compound & symmetry & case & method & result & lab value \\
\hline
(100)-oriented CaNiPN surface & P4/nmm, No. 129 & thickness t = 7.2 Å & r2SCAN+rVV10 & WF 3.31 eV & - \\
wolframite-type MgMoO$_4$ & - & Cd substitutional on Mo, substituted fraction x = 1/4 & HSE06 & calculated widest DOS gap near the Fermi level E$_F$ 2.123 eV; calculated energy gap between occupied and unoccupied states 2.123 eV; total magnetic moment per cell 4 Bohr magnetons; largest local magnetic moment (spin contribution) 0.868 Bohr magnetons & undoped MgMoO4 (C2/m): band gap = 4.97 eV (single crystal, optical absorption edge) \\
Ru$_2$NiCuAl$_2$ & P4mm, No. 99 & neutral Al vacancy (14-fold site), periodic cell with 24 atoms & r²SCAN & mean radial displacement of the defect's first coordination shell (positive outward) -0.062 Å; maximum displacement of a host atom from its unrelaxed position 0.207 Å & - \\
In$_2$Au$_2$Sn & P$\bar{3}$m1, No. 164 & - & vdW-DF3-opt2 & average DOS within approximately ±0.2 eV of the Fermi level 0.382 states/eV per atom & - \\
Mo$_2$V$_2$S$_7$Se & P3m1, No. 156 & - & r2SCAN+D3(BJ) & average DOS within approximately ±0.4 eV of the Fermi level 0.159 states/eV per atom; spin polarization near the Fermi level -53.97 %; largest local magnetic moment (spin contribution) 0.959 Bohr magnetons & - \\
ThOsSi$_3$ & I4mm, No. 107 & - & PBEsol & average volume per atom 17.6 A^3/atom & - \\
HfNb$_2$TiO$_8$ & Imm2, No. 44 & - & MACE-MPA-0 (machine-learned potential) & E$_{form}$ -2.99 eV atom⁻¹ & - \\
(100)-oriented CoNiSi$_4$ surface & Pmmn, No. 59 & thickness t = 3.8 Å & PBEsol & specific surface energy 1.74 J m⁻² & - \\